Computed values

At the OFR2 level, tetragonal YCo₂P₂ (I4/mmm) ((100) in-plane biaxial strain of -1.6%) shows a total magnetic moment per atom of 0.3 μB/atom.

According to HSE06 hybrid DFT, Cu2CoI4 (I-42m) has a total magnetic moment per atom of 0.0 μB/atom.

According to HSE06 hybrid DFT, pyrochlore Lu₂V₂O₇ (Fd-3m) (pressurized to 3 GPa) has a total magnetic moment per atom of 0.2 μB/atom. In experiments on Lu2V2O7 (Fd-3m), the net moment is 0.176 μB/atom (at 5 K, by magnetisation measurements, on a polycrystal).

According to HSE06 hybrid DFT, NbWMoFe (Imm2) has a total magnetic moment per atom of 0.5 μB/atom.

According to HSE06 hybrid DFT, CoPt7 (Fm-3m) (remark: doubtful) has a total magnetic moment per atom of 0.6 μB/atom.

According to HSE06 hybrid DFT, rhombohedral MgFeF₆ (R-3) ((0001) in-plane biaxial strain of +1.6%) has a total magnetic moment per atom of 0.5 μB/atom.

According to optB86b-vdW, cubic Ra₂LaRuO₆ (Fm-3m) (remark: not the ground state) has a total magnetic moment per atom of 0.3 μB/atom.

At the MS1 level, hexagonal TaTi₂N₃ (P6₃mc) (lattice fixed to that of TaW₂N₃) shows a total magnetic moment per atom of 0.2 μB/atom.

At the MVS level, orthorhombic BaSrCaFeO₅ (Imm2) (pressurized to 4 GPa) shows a total magnetic moment per atom of 0.4 μB/atom.

According to HSE06 hybrid DFT, cubic MnIrPtAl (F-43m) has a total magnetic moment per atom of 1.3 μB/atom.

According to DFT (PBEsol), MnZnCo2Se4 (P-42m) (remark: doubtful) has a total magnetic moment per atom of 0.1 μB/atom.

According to DFT (PBEsol), orthorhombic MgMn₂Se₂Te (Imm2) (lattice fixed to that of MgZn₂Se₂Te) has a total magnetic moment per atom of 1.7 μB/atom.